First-principles data

Calculations on a Pd-on-Ag substitution (PdAg) in Ag2GeS3 [Cm] (1/12 substitution) with vdW-DF-cx yield a calculated widest gap near the Fermi level of 0.251 eV and a calculated gap between filled and empty levels of 0.000 eV. In experiments on undoped Ag2GeS3 (Cmc21), the band gap is 1.98 eV (optical absorption edge). Calculations on InGa4As2Sb3 [R3m] with r2SCAN+SOC (remark: doubtful: it includes the strain energy of another functional's geometry) yield a formation energy of -0.3 eV/atom. Calculations on a neutral Cu interstitial in Cs3CoCl5 [I4/mcm] (36-atom cell) with r2SCAN meta-GGA yield a calculated widest gap near the Fermi level of 0.702 eV and a calculated gap between filled and empty levels of 0.041 eV. Calculations on a Ti-on-In substitution (TiIn) in a sheet of InSbSe3 (1/4 substitution) with HSE06 hybrid DFT (remark: doubtful) yield an electron affinity of 4.8 eV. Calculations on Zn4Rh5Si [P4/mmm] with EV93 yield a density of states within about 0.2 eV of the Fermi level of 0.402 states/eV per atom. With HSE06 hybrid DFT, we obtain for Mg8O2AsS5 [Cm] (far pair) a lattice constant a of 12.36 Å, a lattice constant b of 15.54 Å, a lattice constant c of 8.979 Å and a shortest distance between the two As atoms of 5.894 Å. Calculations on the (001) surface of VW2 [I4/mmm] (18.5 Å film) with r2SCAN meta-GGA yield a density of states within about 0.2 eV of the Fermi level of 0.900 states/eV per atom. With SevenNet-0 (machine-learned potential), we obtain for Ga substituting for Au in BaCa2Au2 [I4/mmm] (1 in 10) a substitution energy of 0.7 eV. Calculations on the (100) surface of MgPtIn [I4mm] (13.9 Å film) with r2SCAN meta-GGA yield a work function of 3.9 eV. With HSE06 hybrid DFT, we obtain for the (100) surface of LaNi9In2 [P4/mbm] (4.1 Å film) a density of states within about 0.2 eV of the Fermi level of 0.337 states/eV per atom, a spin polarisation near the Fermi level of 22.55 % and a largest spin moment on one atom of 0.934 μB. Calculations on the (001) face of Ru6Ti5Sb [Immm] (19.6 Å thick layer) with r2SCAN meta-GGA yield a mean distance to the nearest neighbour of 2.613 Å, a distance between the film's outermost nuclei of 17.69 Å and a shortest distance between two atoms of 2.481 Å. With DFT-LDA, we obtain for the (100) face of ordered Hf0.5Ti0.5NbO4 [Cmm2] (10.1 Å thick layer) a density of states within about 0.2 eV of the Fermi level of 0.460 states/eV per atom, a spin polarisation near the Fermi level of 15.88 % and a largest spin moment on one atom of 0.490 μB. With r2SCAN meta-GGA, we obtain for a Cs-on-Rb substitution (CsRb) in ordered Rb0.5Na0.5TaO3 [P4/mmm] (1/4 substitution) a lattice constant a of 4.004 Å, a lattice constant c of 7.998 Å, a mean distance from the doped site to its 12 nearest neighbours of 2.903 Å and a change in volume per atom of 0.703 %. With HSE06 hybrid DFT, we obtain for the (0001) face of AmCl3 [P63/m] (4.1 Å thick layer) (remark: doubtful: the result may have an error that comes from the set-up or the analysis) a largest spin moment on one atom of 5.732 μB. With r2SCAN+D3(BJ)-ATM+SOC, we obtain for the (001) face of GaKH2 [Cmcm] (18.0 Å thick layer) (remark: doubtful: it includes the strain energy of another functional's geometry) a surface energy of 0.7 J/m2. With HSE06 hybrid DFT, we obtain for a neutral Ni-on-Zn antisite (next to 5 Cu and 3 Ni) in NiCu2Zn3 [P-3m1] (36-atom cell, from the pure elements) (remark: doubtful: it includes the strain energy of another functional's geometry) a formation energy of 0.7 eV. With r2SCAN meta-GGA, we obtain for Sr2N2Cl [C2/c] a shortest distance between two atoms of 1.314 Å. With PET-OMat-S (machine-learned potential), we obtain for the (100) face of Al3Zr2 [Fdd2] (4.8 Å thick layer) a surface energy of 1.7 J/m2. With r2SCAN meta-GGA, we obtain for a Mg-on-Ti substitution (MgTi) in Co4RhTi [F-43m] (1/4 substitution) (remark: doubtful) a lattice constant a of 6.649 Å, a mean distance from the doped site to its 16 nearest neighbours of 2.803 Å and a change in volume per atom of 0.785 %. With HSE06 hybrid DFT, we obtain for the (110) face of Bi5Ga2Ba5 [C2/m] (13.4 Å thick layer) (remark: doubtful: it includes the strain energy of another functional's geometry) a surface energy of 0.5 J/m2. Calculations on Mg substituting for In (site 3 of 5) in In5Al2P7 [P1] (1 in 10) with HSE06 hybrid DFT yield a calculated widest gap near the Fermi level of 1.937 eV and a calculated gap between filled and empty levels of 0.000 eV. Calculations on a free-standing 2D crystal of Pb2CaBr6 [C2/m] (2L) with r2SCAN+rVV10 yield an electron effective mass of 0.54 m_e. Calculations on Zn substituting for Ge (site 1 of 3) in Sr2AgGa3Ge4 [C222] (1 in 12) with r2SCAN meta-GGA yield a density of states within about 0.4 eV of the Fermi level of 0.268 states/eV per atom. Calculations on LiLuSTe [P3m1] with HSE06 hybrid DFT yield a lattice constant a of 4.139 Å, a lattice constant c of 6.910 Å, a density of 5.533 g/cm³, a mean distance to the nearest neighbour of 2.554 Å and a shortest distance between two atoms of 2.387 Å.